First-principles data

Fe2Mn intermetallic (space group I4/mmm), (001) slab, 21.1 Å thin film
functional: GGA-PBEsol
remark: doubtful
near-Fermi-level density of states (DOS, window half-width ≈ 0.2 eV): 1.189 states/eV per atom
spin polarization near the Fermi level: -10.94 %
maximum site-projected spin moment: 2.100 μ_B

TiTaAl4 intermetallic (space group Amm2), (010) slab, 7.9 Å thin film
functional: GGA-PBE
near-Fermi-level density of states (DOS, window half-width ≈ 0.2 eV): 0.518 states/eV per atom

LiIrGa2 intermetallic, (110)-oriented slab, around 8 Å in thickness
functional: GGA-PBEsol
theoretical bandgap energy: 0.00 eV

delta′-NbN (space group P63/mmc), (10-10) surface, 10.3 Å film
functional: GGA-PBEsol
theoretical bandgap energy: 0.00 eV
expt.: bulk NbN (phase not stated): band gap = 0 eV (a metal, no gap)

LaRu2P2 (space group I4/mmm)
functional: GGA-PBE
V/N: 17.8 Å³/atom

Bi2GaSbTe6 (space group Cm)
functional: r²SCAN
near-Fermi-level density of states (DOS, window half-width ≈ 0.4 eV): 0.297 states/eV per atom

ThSi2 (thorium silicide) (space group I4_1/amd), (110) slab, 7.2 Å thin film
functional: r²SCAN
average nearest-neighbor distance ⟨d_NN⟩: 2.616 angstrom
slab thickness between the outermost nuclei: 5.955 angstrom
smallest interatomic separation: 2.354 angstrom

YScInN3 (yttrium scandium indium nitride) (space group I4mm), C_N center (next to 4 In, 1 Sc and 1 Y), 1 of 15 replaced
functional: r2SCAN+D3(BJ)
ΔE_sub: 3.44 eV

HfTe2 (hafnium telluride) (space group P-3m1)
functional: PBE+D3(BJ)
heat of formation: -0.82 eV/atom

Sr2HfSnO6 (strontium hafnium tin oxide) (space group I4/m), (100) slab, 11.5 Å thin film
functional: GGA-PBE
electron affinity (EA): 3.33 eV

Fe2CoNi intermetallic (space group Pmmm), (110) slab, 5.9 Å thin film
functional: LDA
total magnetic moment per atom: 1.65 μ_B/atom

InSb (indium antimonide), (10-10)-oriented slab, about 12 Å thick, with phosphorus in place of the outermost antimony
functional: PBE+D3
ionization energy: 4.90 eV

BiSbSe2Te, neutral Bi_Te center (next to 4 Bi and 2 Sb) in a sheet, 20 atoms per supercell
functional: PBE0@PBE
theoretical energy of the lowest unoccupied state relative to the highest occupied state: 1.101 eV
M_tot per cell: 1 μ_B
maximum site-projected spin moment: 0.148 μ_B

Fe3Ge (space group Pm-3m)
functional: r²SCAN
near-Fermi-level density of states (DOS, window half-width ≈ 0.2 eV): 0.406 states/eV per atom
avg. Fermi velocity v_F: 5.178 10⁵ m/s
spin polarization near the Fermi level: 9.29 %
maximum site-projected spin moment: 2.708 μ_B
expt.: ordered moment = 2.2 μB (for Fe, by magnetisation measurements)

Cd4TeSe3 (space group P-43m)
functional: vdW-DF-cx
V/N: 29.6 Å³/atom

(100) GeSi2C2Sn surface (space group Imm2), 9.3 Å thin film
functional: r²SCAN
near-Fermi-level density of states (DOS, window half-width ≈ 0.2 eV): 0.256 states/eV per atom